Computed values

Ir2Rh (I4/mmm), (001) surface, 11.4 Å film / DFT-PBEsol / surface energy 3.4 J/m²
Se (Pm-3m), (111) surface, 12.9 Å film / DFT-r2SCAN (remark: doubtful) / D(E) averaged from about 0.2 eV below to about 0.2 eV above E<sub>F</sub> 0.435 states/eV per atom
HfNb<sub>3</sub>V<sub>2</sub>N<sub>6</sub> (P3m1), neutral vacancy on the vanadium sublattice (v<sub>V</sub>) (site 1 of 2), supercell size: 48 atoms / PBEsol+DMFT / largest persistent d-electron local moment in the paramagnet 0.424 Bohr magnetons / maximum equal-time d-shell moment 1.756 Bohr magnetons
Sc<sub>2</sub>Ru<sub>3</sub>In (Cmmm) / r²SCAN+D3(BJ)-ATM / calculated bandgap energy 0.0 eV
In<sub>5</sub>Ga<sub>3</sub>Se<sub>8</sub> (Pm) / rVV10 / arithmetic mean of the Voigt and Reuss shear moduli 14.90 GPa / aggregate Young's modulus Y (VRH) 38.17 GPa / Voigt-Reuss-Hill Poisson ratio ν<sub>VRH</sub> 0.281
MgYCo<sub>2</sub>Cu<sub>2</sub> (Imm2) / DFT-r2SCAN / E<sub>f</sub> -0.1 eV atom⁻¹
CdZn3O4 (P-43m), S substituting for O, 1 in 16 / revM06 / calculated largest energy gap near the Fermi level 3.463 eV / calculated HOMO-LUMO energy gap ΔE<sub>HL</sub> 3.463 eV; vs measured: CdZn3O4 (alloy, P63mc): band gap 2.46 eV (film, near-band-edge luminescence)
La<sub>3</sub>Pd<sub>5</sub>Si (C2/m), Pt substitutional on Pd (Pt<sub>Pd</sub>) (12-fold site), substitution level 1/20 / DFT-r2SCAN / lattice parameter a 10.68 Å / cell length b 13.21 Å / c-axis lattice parameter 7.472 Å / average bond length at the dopant site (2 nearest neighbors) 2.450 Å / change in average atomic volume -0.089 %
Hf<sub>3</sub>Ti<sub>2</sub>S<sub>4</sub>Se<sub>6</sub>, sheet / HISS (remark: doubtful) / electron affinity 5.1 eV
Fe<sub>4</sub>Pt<sub>3</sub>Pd (P4/mmm), neutral H interstitial (H<sub>i</sub>), 32-atom supercell, elemental reference states / r²SCAN+rVV10 (remark: doubtful: it includes the strain energy of another functional's geometry) / defect formation energy 0.2 eV
Y<sub>3</sub>BiTe<sub>2</sub>(100) (C2/m), 12.3 Å thick film / r²SCAN+SOC / work function φ 3.2 eV
Pt<sub>5</sub>Sn (C2/m) / MACE-MPA-0 (machine-learned potential) / volume 16 Å^3/atom
Ti<sub>5</sub>Zn<sub>2</sub>Al(100) (I4/mmm), 5.9 Å thick film / r²SCAN+D3(BJ) (remark: doubtful: it includes the strain energy of another functional's geometry) / surface energy 2.3 J/m²
IrAl2O6 (P42/mnm) / DFT (LDA) / D(E) averaged from about 0.4 eV below to about 0.4 eV above E<sub>F</sub> 0.421 states/eV per atom
MgZr<sub>2</sub>Ir<sub>3</sub> (P4/mmm) / DFT-r2SCAN / D(E) averaged from about 0.4 eV below to about 0.4 eV above E<sub>F</sub> 0.476 states/eV per atom
Sc2N (I41/amd), (001) surface, 7.1 Å film / DFT-r2SCAN / D(E) averaged from about 0.2 eV below to about 0.2 eV above E<sub>F</sub> 1.188 states/eV per atom
1T-Ta<sub>2</sub>CS<sub>2</sub> (P-3m1), sheet, 1-layer / r²SCAN+D3(BJ) / D(E) averaged from about 0.2 eV below to about 0.2 eV above E<sub>F</sub> 0.268 states/eV per atom
Ti<sub>3</sub>MoC<sub>4</sub>(010) (C2/m), 7.6 Å thick film / r²SCAN+D3(BJ) / work function φ 3.9 eV
InAlS<sub>2</sub>(110) (C2/m), 10.1 Å thick film / DFT-r2SCAN / ionization potential (IP) 4.9 eV
CoPtNi6 (P4/mmm), neutral Pt-on-Co antisite, 32-atom cell / DFT-PBEsol / mean outward displacement of first-shell atoms from the defect site 0.053 Å / maximum displacement of a host atom from its unrelaxed position 0.057 Å
Ta<sub>4</sub>InC<sub>2</sub>P (P-6m2), Hf substitutional on Ta (Hf<sub>Ta</sub>) (site 1 of 2), substitution level 1/16 / DFT-PBEsol / substitution energy -0.8 eV
Sr<sub>5</sub>Mg(10-10) (R32), 4.0 Å thick film / DFT-r2SCAN (remark: doubtful: it includes the strain energy of another functional's geometry) / surface energy 0.4 J/m²
FePd<sub>9</sub>Ag<sub>2</sub> (P4/mmm), neutral vacancy on the Ag sublattice (V<sub>Ag</sub>), supercell size: 24 atoms / DFT-PBEsol / D(E) averaged from about 0.4 eV below to about 0.4 eV above E<sub>F</sub> 1.021 states/eV per atom / spin polarization near the Fermi level -17.62 % / total spin moment m<sub>s</sub> of the cell 9.569 Bohr magnetons / maximum local spin moment 3.361 Bohr magnetons
low cristobalite (SiO<sub>2</sub>), Fe substitutional on Si (Fe<sub>Si</sub>), 25% Fe doping / LAK / total spin moment m<sub>s</sub> of the cell 4 Bohr magnetons / maximum local spin moment 3.360 Bohr magnetons